DFT results

chalcopyrite BeSiN2 (110) surface (I-42d), 5.8 Å film by rSCAN (remark: doubtful: it includes the strain energy of another functional's geometry) → surface energy per unit area 2.58 J m⁻²
trigonal ordered TiS0.5Se1.5 (P3m1), I_Se defect (site 2 of 3), 1 in 12 by PBE+D3(BJ) → near-Fermi-level density of states (DOS, window half-width ≈ 0.4 eV) 0.340 states/eV per atom
AlAs (110) surface, 6.1 Å film by vdW-DF-C09 → conduction band minimum below the vacuum level 4.98 eV [experiment: AlAs (F-43m): electron affinity = 3.5 eV (approximate value)]
orthorhombic KIF4 (Fmmm), Te_I defect, 1 in 4 by r2SCAN meta-GGA → lattice parameter a 8.762 Å, lattice parameter b 8.940 Å, ΔV/V (per-atom volumes) -0.406 %
tetragonal YAgTe2 (100) surface (P-421m), 3.5 Å film by r2SCAN meta-GGA → computed band gap 1.14 eV
cubic ZrCoBi (110) surface (F-43m), 8.8 Å film by DFT (PBEsol) → E_vac − E_VBM 4.09 eV
thortveitite-type Cd2As2O7 (110) surface (C2/m), 16.4 Å film by DFT (PBEsol) → surface energy per unit area 0.48 J m⁻²
β-GaN, Se_N defect, 1 in 16 by DFT (PBE) (remark: doubtful) → energy of substitution 2.61 eV
stibnite-type Bi2S3, isolated sheet, 2 layers by r2SCAN+D3(BJ) → effective mass of electrons 0.28 m₀
rhombohedral TiTa3C3 (R3m), Sc_Ta defect (site 1 of 3), 1 in 12 by PET-MAD-S 1.6 (machine-learned potential) → energy of substitution -0.08 eV
ReO3-type AlF3, neutral V_F defect, 32-atom cell by BLYP → total spin magnetic moment of the cell 1 Bohr magnetons, largest local spin magnetic moment μ_spin 0.344 Bohr magnetons
geikielite (MgTiO3) (R-3) by revPBE (remark: doubtful: it includes the strain energy of another functional's geometry) → E_f -2.80 eV/atom [experiment: formation enthalpy = -1572 kJ/mol, or -3.258 eV/atom (powder, 298 K, quoted from thermochemical tables)]
hieratite (K2SiF6), (110) facet, 11.5 Å film by PBE0@PBE → computed minimum vertical band gap 9.758 eV [experiment: bulk K2SiF6 (Fm-3m): optical gap = 9.6 eV (powder, 7.3 K, exciton peak in synchrotron VUV luminescence excitation spectrum)]
rhombohedral BiSbSTe2 (R3m), isolated sheet, 3 layers by PBE+D3(BJ) → computed minimum vertical band gap 0.375 eV
monoclinic HfSnSe4 (C2/m) by PBE+D3(BJ) → atomic volume 25.1 Å3/atom
CaTiO2Te (P3m1), (11-20) surface, 7.3 Å film by DFT (PBEsol) → E_vac − E_VBM 4.19 eV